Simulation summary

PW91 run on Fe [Fm-3m] finished: volume = 10 Å³/atom [lab value: volume 11.58 Å³/atom (diffraction)]
SCAN run on IrMn [P4/mmm], -1.2% biaxial strain in the (001) plane finished: electronic density of states near the Fermi level (within about 0.4 eV) = 0.965 states/eV per atom, largest local magnetic moment (spin contribution) = 2.920 Bohr magnetons, strain energy = 4.341 meV/atom, average in-plane stress (tensile positive) = -4.487 GPa
DFT (PBEsol) run on SbBP2 [P3m1] finished: heat of formation = 0.1 eV/atom
DFT (PBE) run on Hf2ZrTiN4 [Cm], +0.8% biaxial strain in the (001) plane finished: volume = 11 Å³/atom
DFT (r2SCAN) run on PtSe2, sheet, +1% uniaxial strain in its plane, at right angles to a shortest lattice vector finished: mean nearest-neighbour (NN) spacing = 2.513 Å, thickness between the outermost atoms = 2.623 Å, shortest Se–neighbor distance in the first coordination shell = 2.513 Å, distance from Se to its farthest first-shell neighbor = 2.519 Å, lateral strain ε_lat (in-plane) = -0.280 %
rev-vdW-DF2 run on PbSiCSn [#156], at 0.5 GPa finished: unit cell dimension a = 3.302 Å, cell parameter along the c axis = 17.63 Å, mass density = 7.301 g/cc, mean nearest-neighbour (NN) spacing = 2.382 Å, shortest Si–neighbor distance in the first coordination shell = 1.832 Å, distance from Si to its farthest first-shell neighbor = 1.990 Å
DFT (r2SCAN) run on pyrite CuS2, uniaxially strained by -3% along [111] finished: electronic density of states near the Fermi level (within about 0.4 eV) = 0.494 states/eV per atom, strain energy = 6.059 meV/atom, σ_uniaxial (tensile > 0) = -3.874 GPa
rVV10 run on Sr2CuCl4I2 [#139] finished: volume = 32 Å³/atom
DFT (PBEsol) run on BaPtSi3 [#107], uniaxially strained by -0.5% along [001] (remark: without LO-TO splitting) finished: highest phonon wavenumber at q = 0 (without LO–TO splitting) = 355 1/cm
DFT (r2SCAN) run on ZrWC2 [P-6m2] finished: bulk elastic modulus = 275 GPa
DFT (PBE) run on GeSb2Te4, sheet (remark: doubtful) finished: IP = 4.3 eV
HSE06@PBE run on W3MoO12 [#107], uniaxially strained by -1.6% along [110] finished: calculated minimum direct energy gap = 1.989 eV